At the r2SCAN level, sodium bismuth sulfide in No. 123 shows a unit-cell parameter a of 4.062 angstrom, a lattice parameter c of 5.523 angstrom, a mass density of 5.396 g/cc and an average nearest-neighbor distance of 2.761 angstrom.

At the PBEsol level, orthorhombic perovskite scandium aluminate (ε_[001] = -1.5%, uniaxial) shows a unit-cell parameter a of 5.241 angstrom, a b-axis length of 7.248 angstrom, a lattice parameter c of 4.851 angstrom, a mass density of 4.323 g/cc, an average nearest-neighbor distance of 1.918 angstrom and a shortest Al nearest-neighbour distance of 1.874 angstrom. In the lab, ScAlO3 (Pnma) shows a = 5.231, b = 7.2, c = 4.936 Å (293 K, diffraction, on the paper's own axes). In the lab, unstrained ScAlO3 (perovskite, Pnma) shows a density of 4.28 g/cm³.

At the PBEsol level, Sr3GeS in No. 156 shows a unit-cell parameter a of 4.850 angstrom, a lattice parameter c of 8.329 angstrom, a mass density of 3.597 g/cc, an average nearest-neighbor distance of 3.021 angstrom, a shortest S nearest-neighbour distance of 2.978 angstrom and a longest S bond length in the first coordination shell of 3.079 angstrom.

At the PBEsol level, K2HI in No. 123 (at 1 GPa) shows a unit-cell parameter a of 3.850 angstrom, a lattice parameter c of 7.647 angstrom, a mass density of 3.020 g/cc, an average nearest-neighbor distance of 3.262 angstrom and a mean distance between the potassium site and the 9 closest atoms of 3.332 angstrom.